Ga4InN2As3 (R3m) by mBEEF => mean atomic volume 19.1 A^3/atom
HfRh4In2Si (P4/mmm), -1% biaxial strain in the (001) plane by HSE06 => mean atomic volume 15.4 A^3/atom
alpha-Bi2O3, +4.5% biaxial strain parallel to (001) by PBEsol => mean atomic volume 17.3 A^3/atom [expt.: unstrained Bi2O3 (P21/c): volume 16.51 Å³/atom (diffraction)]
RuNiSrGe2 (I-4m2), +0.8% biaxial strain parallel to (100) by PET-OMat-S (machine-learned potential) => mean atomic volume 19.0 A^3/atom
ScTiHf2Pd12 (I4/mmm), -1.5% uniaxial strain along [100] by SevenNet-0 (machine-learned potential) => mean atomic volume 15.9 A^3/atom
Mo3S4Se2 (Cm) by PET-MAD-S 1.6+D3(BJ) (machine-learned potential) => mean atomic volume 18.8 A^3/atom
Ca3SO6 (R-3) by WC => mean atomic volume 11.2 A^3/atom
Ir2Ta (Fd-3m) by PBEsol => mean atomic volume 15.7 A^3/atom
BiSnSe3 (R-3), +0.8% biaxial strain parallel to (0001) by r²SCAN+D3(BJ) => mean atomic volume 29.6 A^3/atom
MoNbN2 (Pmma) by MACE-MPA-0 (machine-learned potential) => mean atomic volume 10.5 A^3/atom
V2NiO6 (Cmmm) by r2SCAN => mean atomic volume 9.7 A^3/atom [expt.: V2NiO6 (P-1): volume 10.88 Å³/atom (diffraction)]
CoRh3 (Pm-3m) by PBEsol => mean atomic volume 12.9 A^3/atom
ordered InAs0.2Sb0.8 (R3m), +1.5% biaxial strain parallel to (0001) by optB88-vdW => mean atomic volume 36.0 A^3/atom
Hf2LaKO6 (Amm2), initial symmetry: Cm (No. 8) by MACE-MPA-0 (machine-learned potential) => mean atomic volume 14.1 A^3/atom
Co2YP2 (I4/mmm) by r2SCAN => mean atomic volume 13.8 A^3/atom
Ni6FeMn2 (C2/m) by PBEsol => mean atomic volume 10.7 A^3/atom
Fe4TiMg (F-43m), +1% [111] uniaxial strain by EAM (force field) => mean atomic volume 14.1 A^3/atom
CsHgN3O6 (R3), -4.5% biaxial strain in the (0001) plane by HSE06 => mean atomic volume 15.2 A^3/atom
Sc3LaAs4Se4 (Pm) by HSE06 => mean atomic volume 21.1 A^3/atom
Mo2CoNiSi2 (F-43m) by PBEsol => mean atomic volume 13.9 A^3/atom
Nb7Ta2 (C2/m), external pressure of 8 GPa by r2SCAN => mean atomic volume 17.3 A^3/atom
Sr2MgNbO6 (C2/m), -1.5% biaxial strain in the (001) plane by PBEsol => mean atomic volume 12.4 A^3/atom
In5AlAs6 (P31m) by PET-MAD-S 1.6 (machine-learned potential) => mean atomic volume 27.4 A^3/atom
ZnCd3Mg2Se6 (P2/m) by PBEsol => mean atomic volume 21.4 A^3/atom
Al8C2S7O (Cm), +0.75% biaxial strain in the (010) plane by MS-PBEl => mean atomic volume 19.2 A^3/atom
LaLi3Al2 (P6/mmm), +0.5% uniaxial strain along [11-20] by PBEsol => mean atomic volume 20.3 A^3/atom
Cu3Pt2Co (Pmmm), +1% biaxial strain parallel to (001) by PET-OMat-S (machine-learned potential) => mean atomic volume 13.2 A^3/atom
Zr3NbGa2C2 (P3m1) by r2SCAN => mean atomic volume 16.3 A^3/atom
Zn2SrK2Se3S (P1), 41% unlike-species pairs, P1 ordering by PBEsol (remark: doubtful: it relaxed to a cell whose proportions differ from the given one's by over 8%) => mean atomic volume 26.9 A^3/atom
high-pressure clinoenstatite (MgSiO3) (C2/c) by r2SCAN => mean atomic volume 10.0 A^3/atom [expt.: MgSiO3 (Pbca): volume 10.39 Å³/atom (diffraction)]
ZrS2 (P63mc), +0.5% biaxial strain in the (0001) plane by MACE-MPA-0+D3(BJ) (machine-learned potential) => mean atomic volume 22.6 A^3/atom
Al4Ir2Mn (R-3m) by BEEF-vdW => mean atomic volume 15.1 A^3/atom